DFT results

rhombohedral LiMnO2 (space group R-3m) by revPBE (remark: not the ground state) → total magnetic moment per atom 1.00 μ_B/atom
Ca4NiFe8O17 (space group P1) by PBE+U → total magnetic moment per atom 0.40 μ_B/atom
FeVS2Se2 (space group P-6m2) by rVV10 → total magnetic moment per atom 0.38 μ_B/atom
Ba2FeNbO6 (space group P4/mmm), +3% biaxial strain in the (001) plane, other dimensions held by PBE → total magnetic moment per atom 0.44 μ_B/atom
IrCo5 (space group Amm2), at 6 GPa by r²SCAN+rVV10 → total magnetic moment per atom 1.58 μ_B/atom
Fe5B2Si (space group I4/mcm), -0.75% uniaxial strain along [001] by PBE → total magnetic moment per atom 1.11 μ_B/atom; vs measured: unstrained Fe5B2Si (tetragonal Cr5B3-type, I4/mcm): saturation moment per atom 1.169 μB (powder, 10 K, M(H) magnetisation)
LuNi5 (space group P6/mmm), +1% uniaxial strain along [1-100] by PBEsol → total magnetic moment per atom 0.27 μ_B/atom
RuIr2NbO8 (space group Cmm2), +1.6% uniaxial strain along [001] by PBE → total magnetic moment per atom 0.06 μ_B/atom
Zn2Fe2Ta2O9 (space group C2) by PBE+U → total magnetic moment per atom 0.53 μ_B/atom
Mn3PtN (space group R-3m), +2% biaxial strain in the (10-10) plane by PBEsol → total magnetic moment per atom 0.00 μ_B/atom
CoPdNi2 (space group Pmm2), -1.2% biaxial strain in the (010) plane by PBE → total magnetic moment per atom 0.87 μ_B/atom
LiCr2InF8 (space group I422), +2.4% biaxial strain in the (001) plane by LDA+U → total magnetic moment per atom 0.67 μ_B/atom
Cs2AuMnCl6 (space group P-3m1), at 6 GPa by RPBE → total magnetic moment per atom 0.39 μ_B/atom
NiFe (space group P4/nmm), -2% biaxial strain in the (110) plane by WC → total magnetic moment per atom 1.54 μ_B/atom; vs measured: unstrained NiFe (alloy, Fm-3m): saturation moment per atom 1.64 μB (magnetic induction)
LaGdO2Te (space group P3m1) by HSE06 → total magnetic moment per atom 1.40 μ_B/atom
Cr4CdSb3O12 (space group Im-3) by PBE+U → total magnetic moment per atom 0.55 μ_B/atom